DFT results

Ti2Nb2C3 [C2/m, #12] was studied in DFT-r2SCAN, where its bulk modulus equals 220 GPa. Within DFT-r2SCAN, monoclinic SrAl2O4 is found to have a bulk modulus of 87 GPa. Within DFT-r2SCAN, Sr2BN2Cl [Pnma, #62] is found to have a bulk modulus of 57 GPa. Hf3PdGe3 [C2/m, #12] was studied in DFT-r2SCAN, where its bulk modulus equals 151 GPa. Cs2Mg2CoSb3O12 [P-1, #2] was studied in DFT-r2SCAN, where its bulk modulus equals 79 GPa. Pb4PtIr3O14 [R-3m, #166] was studied in DFT-PBEsol, where its bulk modulus equals 173 GPa. Within DFT-r2SCAN, TiRh11 [P-3m1] is found to have a bulk modulus of 273 GPa. Ba4Ti2O7(O2) [Pmma, #51] was studied in r²SCAN+rVV10, where its bulk modulus equals 104 GPa. monoclinic InSe was studied in r²SCAN+rVV10, where its bulk modulus equals 31 GPa. Measurements on it find a bulk modulus of 44 GPa (equation-of-state fit). Within DFT-r2SCAN, Sc3Mg12Si [P21/m] is found to have a bulk modulus of 44 GPa. Ta3C2S2 [P-3m1, #164] was studied in DFT-r2SCAN, where its bulk modulus equals 77 GPa. Mg2HfZr4TiN8 [C2/m] was studied in DFT-r2SCAN, where its bulk modulus equals 247 GPa. Li2La6Y2Si6O24(O2) [P-1, #2] was studied in DFT-r2SCAN, where its bulk modulus equals 99 GPa. Mg12TeS11 [Pmmm] was studied in DFT-r2SCAN, where its bulk modulus equals 75 GPa. Within DFT-r2SCAN, Nd6CO7 [P312, #149] is found to have a bulk modulus of 107 GPa. Within DFT-r2SCAN, K2PbZnO4 [P2/c, #13] is found to have a bulk modulus of 93 GPa. AlB2 [P6/mmm, #191] was studied in DFT-r2SCAN, where its bulk modulus equals 194 GPa. In experiments on it, the bulk modulus is 170 GPa. Zn2BeTe3 [Cmc2_1, #36] was studied in r²SCAN+rVV10, where its bulk modulus equals 55 GPa. KNaCaTaAs3 [Pnma, #62] was studied in DFT-r2SCAN, where its bulk modulus equals 35 GPa. Within DFT-r2SCAN, BeSiN2 [Pmc2_1, #26] is found to have a bulk modulus of 242 GPa. Within DFT-r2SCAN, Hf5TlPbB8 [P3m1] is found to have a bulk modulus of 138 GPa. Within DFT (LDA), La6Rh5 [P-31m, #162] is found to have a bulk modulus of 80 GPa. ZnBePN3 [Cc, #9] was studied in DFT-r2SCAN, where its bulk modulus equals 213 GPa. Within DFT-r2SCAN, Na2BiSbO6 [Pnn2, #34] is found to have a bulk modulus of 102 GPa. Within r²SCAN+rVV10, Ba2WO3F4 [Cc, #9] is found to have a bulk modulus of 71 GPa. CaPd2Ga2 [Fddd, #70] was studied in DFT-r2SCAN, where its bulk modulus equals 78 GPa. Hf5Sn7O24 [Pmmm, #47] was studied in r²SCAN+rVV10, where its bulk modulus equals 220 GPa. Within DFT-r2SCAN, RaGe4O9 [Pna21] is found to have a bulk modulus of 78 GPa. Within DFT-r2SCAN, Ti13Ir8Sn3O3 [R-3m, #166] is found to have a bulk modulus of 194 GPa. CeGe7O16 [P1] was studied in DFT-r2SCAN, where its bulk modulus equals 18 GPa. LiSr4B3N6 [Im-3m, #229] was studied in r²SCAN+rVV10, where its bulk modulus equals 82 GPa. Sc2HfTiIr4 [Immm, #71] was studied in DFT-r2SCAN, where its bulk modulus equals 205 GPa.